Computed values

Ruddlesden–Popper Sr₃Ti₂O₇ by DFT-r2SCAN => V/N 12.9 Å3/atom; vs measured: volume 12.92 Å³/atom (diffraction)
orthorhombic Zr₂CuGe₄(171) surface in Cmcm, no. 63 by DFT-r2SCAN => E_surf 1.45 J/m^2
D019 MgCd3 in P63/mmc by DFT-r2SCAN => modulus of rigidity (G) 17 GPa, Young's modulus of elasticity 45 GPa; vs measured: shear modulus 11 GPa (Voigt average from measured stiffnesses)
rock-salt ZrN by r2SCAN+rVV10 => formation enthalpy -2.02 eV atom⁻¹; vs measured: formation enthalpy -367.8 kJ/mol (powder, combustion calorimetry)
tetragonal Zr₂ReIn in P4/mmm, no. 123 by DFT-r2SCAN => modulus of rigidity (G) 66 GPa, Young's modulus of elasticity 170 GPa
trigonal CsK₂ScV₂O₈ in P3̄m1, no. 164 by DFT-r2SCAN => formation enthalpy -2.80 eV atom⁻¹
rock-salt TiC in Fm-3m, no spin by DFT-r2SCAN => V/N 10.1 Å3/atom; vs measured: TiC (Fm-3m): volume 10.13 Å³/atom (diffraction)
Mn2FeIr in F-43m by the study of a magnetic slab (r2SCAN) => surface moment enhancement Δm of the element with the largest magnetic moment 0.33 μB
rhombohedral Ga₃AlO₆ in R3̄, no. 148 by DFT-r2SCAN => theoretical Eg 4.21 eV; vs measured: Al0.5Ga1.5O3 (alloy, monoclinic beta, C2/m): band gap 5.15 eV (film, XPS energy loss onset)
Li2Ni4Si4O13 in P-1, element: Li by a learned potential, harmonic, on a structure that the potential relaxed and DFT didn't => wavenumber of the lowest-lying q = 0 optical phonon computed with an ML potential (negative for an unstable mode) -17 cm^-1, highest Γ-point phonon frequency without LO-TO splitting (machine-learning potential) 1242 cm^-1, lowest vibrational wavenumber among modes that double the unit cell (machine-learned force field, negative when imaginary) -18 cm^-1, highest phonon frequency from a machine-learned interatomic potential 1259 cm^-1
orthorhombic Li₃Sr₂Ge₅ in Ibam, no. 72 by DFT-r2SCAN => V/N 20.7 Å3/atom
tetragonal CeAu₅Cd(110) surface in I4̄m2, no. 119 by RPBE => Ead of O using RPBE -1.216 eV, RPBE-calculated adsorption energy E_ads for OOH 2.35 eV, relative adsorption energy Ead(O) − Ead(OOH) at the RPBE level -3.57 eV
changchengite (BiIrS), neutral S vacancy, S-rich by DFT-r2SCAN => ΔEf 3.30 eV
cubic ScTi₃C₄ in Pm3̄m, no. 221 by DFT-r2SCAN => V/N 10.7 Å3/atom
Sr2MgTeO6 in C2/m by r2SCAN+U, scaled to measurement => Eem(Mn²⁺) from r²SCAN+U 2.04 eV
cubic Th₄Ru₇Sb₆ in Im3̄m, no. 229 by DFT-r2SCAN => V/N 20.6 Å3/atom